Computed values

r²SCAN gives Mg substituting for Ca in CaRhGe3 (space group I4mm) (1 in 5) a lattice constant a of 4.331 Å, a lattice constant c of 10.22 Å, a mean distance from the doped site to its 17 nearest neighbours of 3.345 Å and a change in volume per atom of -0.712 %. r²SCAN predicts that P substituting for Te in Hf6FeTe2 (space group P31m) (1 in 6) has a density of states within about 0.4 eV of the Fermi level of 0.632 states/eV per atom. SOGGA gives NiPdPtCo (100) (space group I-4m2) (5.6 Å thick) a work function of 5.04 eV. HSE06 predicts that Ba3Sc2Bi4 (space group C2/m) has a calculated smallest direct gap of 0.776 eV. r²SCAN gives SrBa (space group Fd-3m) a volume of 60.1 Å³ per atom. WC gives AlAg2 (100) (space group P4/nmm) (8.6 Å thick) (remark: doubtful: it includes the strain energy of another functional's geometry) a surface energy of 1.12 J/m². PBEsol+DMFT predicts that the (110) surface of VRuIrGa (space group F-43m) (6.4 Å film) has a largest lasting moment of a d shell in the paramagnet of 0.318 μB, a largest instantaneous moment of a d shell of 1.862 μB and a mass enhancement of the quasiparticles of 1.196. r²SCAN gives a substitutional copper impurity at the silver site in SnAg2Au (space group P4/mmm) (on 1 of 16 sublattice sites) a lattice constant a of 4.146 Å, a lattice constant c of 4.353 Å, a mean distance from the doped site to its 12 nearest neighbours of 2.929 Å and a change in volume per atom of -0.969 %. HLE16 gives PbCuAsO4 (001) (space group P-1) (15.0 Å thick) an ionization potential of 8.07 eV. PBEsol gives a neutral Sc vacancy (site 1 of 2) in YSc3In2N6 (space group P2/m) (24-atom cell) (remark: doubtful) a net spin moment of the cell of 0.154 μB and a largest spin moment on one atom of 0.088 μB. HSE06 gives a substitutional iodine impurity at the bromine site (site 2 of 3) in Li2RbCsBr4 (space group Amm2) (on 1 of 16 sublattice sites) a calculated widest gap near the Fermi level of 5.323 eV and a calculated gap between filled and empty levels of 5.323 eV. PBEsol predicts that AuAg3Pt4W4 (space group I4mm) has a calculated band gap of 0.00 eV. HSE06 gives a substitutional phosphorus impurity at the sulfur site in Zn3Be2SSe4 (space group I-4m2) (on 1 of 5 sublattice sites) a substitution energy of 2.65 eV. SevenNet-l3i5 (machine-learned potential) gives a neutral rhodium-on-magnesium antisite defect (next to 3 Ag, 4 Au, 6 Mg and 1 Rh) in AgAu2RhMg4 (space group R-3m) (32-atom supercell, elemental reference states) a formation energy of 1.09 eV. HISS gives WSrO4 (010) (space group Cmc2_1) (14.5 Å thick) a calculated smallest direct gap of 4.652 eV. PBEsol predicts that CaC2-type CeC2 (110) (15.7 Å thick) has a surface energy of 0.84 J/m². r2SCAN+rVV10 gives Co4RuZr5 (110) (space group P4/mmm) (4.5 Å thick) (remark: doubtful) a spin polarisation near the Fermi level of -24.27 %. PBEsol gives MgHg2S3 (space group Cmc21) a hole mass (harmonic mean over directions) of 0.301 m_e. HSE06 predicts that IrGe2 (110) (space group Fm-3m) (4.2 Å thick) has a density of states within about 0.2 eV of the Fermi level of 0.351 states/eV per atom. N12 predicts that a neutral nitrogen-site vacancy in Zn2AcPN4 (space group I-42m) (32-atom supercell, elemental reference states) (remark: doubtful: it includes the strain energy of another functional's geometry) has a formation energy of 3.10 eV. HSEsol predicts that a neutral tellurium-on-titanium antisite defect in VTi3Te8 (space group R-3m) (24-atom host supercell) has a net spin moment of the cell of 3.774 μB and a largest spin moment on one atom of 2.086 μB. HSE06 gives the (100) surface of CaNbO3 (space group Pnma) (5.6 Å film) (remark: doubtful: it includes the strain energy of another functional's geometry) a surface energy of 1.17 J/m². PBEsol predicts that FeCa4O5 (110) (space group I4/m) (10.4 Å thick) has a work function of 1.76 eV. r²SCAN gives a neutral titanium-on-gold antisite defect in AgAuTi4 (space group P4/mmm) (24-atom supercell, elemental reference states) a formation energy of 1.48 eV. As measured, TaO2 (P42/mnm) has a band gap of 0.3 eV (film, spectroscopic ellipsometry). HSE06 gives TaO2 (space group I4_1/a) a calculated smallest direct gap of 1.410 eV. HSEsol predicts that MoZr2Ge6 (001) (space group C222) (20.6 Å thick) has a calculated band gap of 0.00 eV. HSE06 predicts that Al3Pt2Ru2Ti (110) (space group P4mm) (4.4 Å thick) has a work function of 4.62 eV. PBEsol predicts that a substitutional indium impurity at the magnesium site in AlPt2Mg (space group I4/mmm) (on 1 of 8 sublattice sites) has a density of states within about 0.4 eV of the Fermi level of 0.321 states/eV per atom. LAK gives a 2D form of MgS2C2O6F6 (space group R-3) (thickness 1 layer) a calculated smallest direct gap of 7.861 eV. AM05 predicts that the (11-20) surface of CaMg2PBi (space group P3m1) (4.5 Å film) (remark: doubtful: it includes the strain energy of another functional's geometry) has a surface energy of 0.60 J/m². PBEsol predicts that a neutral selenium-on-thallium antisite defect in TlLaSe2 (space group R-3m) (28-atom host supercell) (remark: doubtful: two programs disagree under PBEsol) has a largest spin moment on one atom of 0.859 μB. mBJ gives neutral hydrogen at an interstitial site in ZnMg2O3 (space group P-3m1) (24-atom host supercell) a net spin moment of the cell of 1 μB and a largest spin moment on one atom of 0.215 μB.